DFT results

When Na2Ti2Sb2O [I4/mmm, No. 139] is calculated with rVV10, the mean atomic volume is 20.8 Å^3/atom. In the lab, it shows a volume of 20.40 Å³/atom (diffraction).